DFT results

Crystal; Space group; System; measured; Method; Result
VGeP; I4mm, no. 107; -; -; RPA@r²SCAN; enthalpy of formation -0.30 eV per atom
PdNiSi2; Cm, no. 8; -; -; r2SCAN meta-GGA; calculated band gap Eg 0.00 eV
IrB; I41md; -; -; rev-vdW-DF2; calculated band gap Eg 0.00 eV
CsZnBiF6; P312; -0.5% biaxial strain in the (10-10) plane; -; MACE-MPA-0 (machine-learned potential); mean atomic volume 22.3 Å^3/atom
Mg3ZnGe4O12; C2, no. 5; -; -; r2SCAN meta-GGA; "ε∞ (isotropic average) 3.316; static refractive index n(0) averaged over directions 1.821"
Cu2ZnPbSe4; I-4, no. 82; 6 GPa; -; DFT (PBEsol); min. optical phonon freq. at Γ (imag. as negative) 43.61 1/cm
AlN; P42/mnm; +3% uniaxial strain along [110]; unstrained AlN (P63mc): volume 10.43 Å³/atom (diffraction); DFT (PBEsol); mean atomic volume 11.1 Å^3/atom
L12 TaRh3; Pm-3m, no. 221; -; -; HISS+SOC; "average DOS within approximately ±0.2 eV of the Fermi level 0.291 states/eV per atom; Fermi velocity averaged over the Fermi surface 7.465 10⁵ m/s"
NbTa2W3; Cmm2, no. 35; -; -; optPBE-vdW; average DOS within approximately ±0.2 eV of the Fermi level 0.765 states/eV per atom
LiAg2SbS4; I-4; +0.5% uniaxial strain along [110]; -; HSE06 hybrid DFT; mean atomic volume 23.6 Å^3/atom
RbScGeBr3Cl3; P1, no. 1; -; -; DFT (PBEsol); mean atomic volume 32.9 Å^3/atom
Ti2In; P63/mmc, no. 194; -; -; r2SCAN meta-GGA; "elastic stiffness constant C33 232.2 GPa; elastic stiffness constant C44 54.45 GPa; Poisson's ratio from the Hill-averaged bulk and shear moduli 0.284; polycrystalline longitudinal sound velocity 5.502 km/s; S-wave velocity of the polycrystalline material 3.024 km/s; elastic Debye temperature θD 379.9 K"